[r²SCAN+rVV10] TlBiO₂(NO₃)₂ (P222₁): volume = 12 Å³ per atom
[r2SCAN meta-GGA] Ca₂P₂Se₆ (P2₁/c): volume = 25 Å³ per atom; vs measured: volume = 24.90 Å³/atom (diffraction)
[r²SCAN+rVV10] ThPtAuGe₂ (I4mm), (100)-oriented surface: work function = 4.3 eV
[r2SCAN meta-GGA] Hf₂Ga₃Bi (Cmcm): formation energy = -0.4 eV per atom
[r²SCAN+rVV10] Ra₃SiO (Pnma): magnetic moment = 0.0 μB per atom
[HSE06 hybrid DFT] SnTa₂O₇ (I4̄m2): computed band gap = 4.3 eV
[our DFT code (PBE, 216 sites)] negative NV centre in a diamond crystal under (+2, +2, −2) percent strain: zero-field splitting D = 1973 MHz, rhombic splitting E = 0.261 MHz, contact coupling a of ¹³C at C1 = 109 MHz, dipolar coupling b of ¹³C at C1 = 26.0 MHz
[golden-rule ionisation rates on PBE orbitals with energies matched to HSE06] 0.95 µm of GaInP2, doped to 3e16 cm⁻³: electrons' ionisation threshold = 3.40 eV
[r2SCAN meta-GGA] Er₃Pt₂ (C2/m): formation energy = -1.2 eV per atom
[HSE06 hybrid DFT] half-Heusler ZrIrSb: computed band gap = 2.1 eV; vs measured: optical gap = 1.9 eV (diffuse reflectance)
[VASP (HSE06)] CN-terminated Si(111): ionisation potential = 9.40 eV, electron affinity = 8.23 eV
[r2SCAN meta-GGA] HfZrO₂ (Cm): volume = 13 Å³ per atom
[r2SCAN meta-GGA] Li₂SO₄·H₂O (P2₁): formation energy = -1.7 eV per atom; vs measured: formation enthalpy = -414.2 kcal/mol for Li2SO4(H2O) (298 K)
[r2SCAN meta-GGA] Pb₈Zn₃F₂₂ (P2₁/c): density = 7.74 g/cm³, energy above competing phases = 3 meV/atom, cohesive energy = 3.97 eV/atom
[r²SCAN+rVV10] cesium metaarsenite (CsAsO₂) (Pbcm): bulk modulus = 20 GPa, shear modulus = 10 GPa, Young's modulus = 25 GPa
[B3LYP-D3(BJ) saddle energies with OrbMol vibrations in Eyring rates] HF with O=C(O)C(F)(F)C(F)(F)F as an additive (temperature 222 °C, pressure 20000 Pa) (remark: the pressure is the additive's, beside 1,000 Pa of HF): helper's share of the nitride's rate = 0.99, log10 of the nitride's etch rate in nm/min = -0.84, log10 of the selectivity for nitride = 5.46
[HSE06 hybrid DFT] In(SO4)(OH) (Cc): computed least direct gap = 5.67 eV
[r2SCAN meta-GGA] Pd₂In₃ (P3̄m1): formation energy = -0.6 eV per atom; vs measured: formation enthalpy = -0.591 eV per atom (at 300 K, by direct drop calorimetry)
[r2SCAN meta-GGA] sodium pentafluorotellurate(IV) (NaTeF₅) (Cm), gap: HSE06, wavelength: 589, thickness: 500: computed Kane energy of the transition across the least direct gap = 2.61 eV
[r2SCAN meta-GGA] TbTh₂Al₆ (P6/mmm), Hᵢ (remark: 4f moments left out): binding energy of one added H atom = 0.39 eV, volume that one added H atom takes up = 4.1 Å³, change of the cell's net moment with one H atom added = 0.00 μB
[r2SCAN meta-GGA] beta-lithium sulfate: volume = 12 Å³ per atom; vs measured: volume = 11.70 Å³/atom (diffraction)
[PET-OMat scaled to r²SCAN, in a cluster expansion on structures that the potential relaxed and DFT didn't] ErOsSi (Pnma), pair: Os Si (remark: or higher): disordering temperature by a learned potential's cluster expansion, scaled to DFT = 4000 K, temperature of full disorder by a learned potential's cluster expansion, scaled to DFT = 4000 K
[an optimally tuned hybrid (PBE-based)] rock-salt barium oxide (Fm3̄m): tuned share of exact exchange at short range = 22.8 %, spread of the Wannier function that it's tuned on = 1.78 Å²
[r2SCAN meta-GGA] Os₆B₆H (P31m), spin-unpolarized: density = 15.81 g/cm³, cohesive energy = 6.92 eV/atom, states at Fermi level = 0.21 per eV per atom
[r²SCAN+rVV10] ZrPdAu (Fdd2): density = 12.27 g/cm³, cohesive energy = 5.37 eV/atom, states at Fermi level = 0.639 per eV per atom
[GGA-PBE] Zr₂Ir (I4/mmm): formation energy = -0.6 eV per atom
[VASP (PBEsol with hybrid band edges)] CuI:Zn,Cd ([Zn] = 10^15.1 cm⁻³, [Cd] = 10^15 cm⁻³) grown at 350 °C with anion share 1: log10 of the holes per cm³ = 19.48, acceptor level = 0.150 eV, supersaturation = -0.631 eV
[VASP (PBEsol, Makov-Payne)] threefold vacancy in HfO2 at Δμ(O) = −3 eV: relaxation energy of the first electron = 1.08 eV, optical depth of the first electron = 2.56 eV, binding energy = 0.000 eV
[HSE06 hybrid DFT] Cs₃Rh₂I₉ (P3̄m1): computed band gap = 0.8 eV
[our DFT code (LDA)] NbN on nitride planes Al·Al·Al·Al·Al·Al·Al·Al·Al·Al·Al·Al on GaN at −1.5% strain, In in channel plane 3 (remark: planes in order from the GaN): least buckling of a nitride plane = 0.56 Å
[GGA-PBE] CsCu₂Se₂ (I4/mmm), (001)-oriented surface: work function = 1.7 eV
[band alignment in G0W0 (on r²SCAN's bands)] InOCl (Pmmn), (001) surface: ionisation energy by G0W0 = 9.26 eV, electron affinity by G0W0 at the most stable face = 4.71 eV